Simulation summary

Compound, Space group, System, lab value, Theory, "Calculated direct gap E_g,dir [eV]"
InGaAl2O6, Cm, under uniaxial strain of -3% in the [100] direction, -, PBEsol, 2.773
YInGa2O6, P-3m1, -, -, PBEsol, 2.200
YGaAlN3, P21, "+2.4% uniaxial strain along [010], other dimensions held", -, HSE06@PBE, 4.109
CsAlHf2S5O, Amm2, -, -, mBJ, 2.026
SnSi4C5, P3m1, +3% uniaxial strain along [1-100], -, HSE06@PBE, 3.422
cubic SrTiO3, -, "uniaxially strained by -3% along [001], zero transverse strain", "unstrained SrTiO3 (cubic perovskite, Pm-3m): smallest direct gap 3.75 eV", TPSS, 2.440
GaAlO3, Cm, -, "GaAlO3 (alloy, R-3c): band gap 6.45 eV (film, XPS energy-loss onset)", PW91, 2.929
HfSi2O6, C222, -, -, HSE06@PBE, 6.904
BeCd2HgSe4, Pm, -, -, SCAN, 0.738
h-ScN, -, -, "ScN (rock-salt, Fm-3m): smallest direct gap 2.1 eV", GW (G0W0 from PBE), 2.204
BaSrTi2O6, P4mm, "+1.6% biaxial strain in the (001) plane, other dimensions held", "BaSrTi2O6 (alloy, Pm-3m): smallest direct gap 3.96 eV (film, optical transmittance)", PBE, 1.863
rhombohedral LaGaO3, R-3c, -, LaGaO3 (Pnma): band gap 4.4 eV, PBE, 3.921
PtSe2, -, "sheet, on the lattice of PtS2", -, LDA, 1.345
Cd4SSeTe2, Pm, at 1.5 GPa, -, HSE06, 1.028
Cd3ZnS4, P3m1, cell parameters taken from Cd3ZnSe4, -, MS2, 1.165
Pb4SSeTe2, Pm, -, -, HSE06, 0.865